DFT results

| crystal | symmetry | system | method | computed minimum direct band gap [eV] | measured |
|---|---|---|---|---|---|
| tetragonal AgZnPS4 (1 0 0) surface | I-4 | thickness t = 5.7 Å | GAM | 2.762 | bulk AgZnPS4 (Pna21): band gap 2.76 eV (powder, optical gap) |
| tetragonal RaFAt (1 0 0) surface | P4/nmm | thickness t = 9.6 Å | DFT (r2SCAN) | 3.306 | - |
| rhombohedral Ba4N2HBr (11-20) surface | R-3m | thickness t = 4.0 Å | HISS | 1.838 | - |
| LiScI4 | C2/m | - | HSE06+D3 | 2.642 | - |
| Sn3Ge2S2Se8 | Cm | sheet, 2 layers | TASK | 0.973 | - |
| Pb2CdS3 | Cmcm | (001) surface, 5.8 Å film | HSE12 | 2.759 | - |
| trigonal RbLiTeCl6 (11-20) surface | P312 | thickness t = 6.6 Å | DFT-PBEsol | 1.478 | - |
| rhombohedral ordered Hg0.4Zn0.6Te (11-20) surface | R3m | thickness t = 8.8 Å | DFT (r2SCAN) | 1.525 | - |
| monoclinic ordered Mg0.5Cd0.5Se (0 1 0) surface | Cm | thickness t = 4.3 Å | HISS+SOC | 3.680 | - |
| GaAl3P3As | - | (11-20) film, thickness t ≈ 10 Å (ordered-cell indices), N substitution at the outermost As sites | DFT (LDA) | 1.916 | - |
| orthorhombic In2GaSb3 (0 1 0) surface | Imm2 | thickness t = 13.5 Å | DFT-PBEsol | 0.337 | - |
| antifluorite magnesium germanide (1 1 1) surface | Fm-3m | thickness t = 7.4 Å | DFT (LDA) | 0.719 | bulk Mg2Ge (Fm-3m): smallest direct gap 1.64 eV |
| MgY2F8 | C2/m | - | hybrid DFT (HSE06) | 9.591 | - |
| tetragonal Rb2NiH4 (1 0 0) surface | I4/mmm | thickness t = 11.7 Å | hybrid DFT (HSE06) | 2.915 | - |
| monoclinic CaWO4 (calcium tungsten oxide) | P2/c | (0 1 0) surface, thickness t = 11.5 Å | hybrid DFT (HSE06) | 5.377 | - |
| post-perovskite calcium tin oxide (1 1 0) surface | - | thickness t = 9.0 Å | DFT-PBEsol | 1.619 | - |
| trigonal MgZn2SSe2 (11-20) surface | P3m1 | thickness t = 8.0 Å | HSEsol | 3.223 | - |
| LiCl (lithium chloride) | - | (110) film, thickness ~12 Å, Na replacing the outermost Li atoms | N12-SX | 4.388 | - |
| tetragonal Ra2TeF2 | I4/mmm | - | HSEsol | 3.145 | - |
| monoclinic InAlTe3 | P2_1/c | - | hybrid DFT (HSE06) | 1.492 | - |
| tetragonal PbSnSe2 (1 0 0) surface | P4/nmm | thickness t = 4.4 Å | hybrid DFT (HSE06) | 1.996 | - |
| CaBi2F8 | I4/mmm | (100) surface, 8.4 Å film | hybrid DFT (HSE06) | 5.921 | - |
| RbNaCdO2 | - | (001) film, about 7 Å thick (on the ordered crystal's own axes), with Tl for the outermost Rb | hybrid DFT (HSE06) | 2.849 | - |
| CaAl2Se4 | I422 | (100) surface, 11.2 Å film | hybrid DFT (HSE06) | 3.655 | - |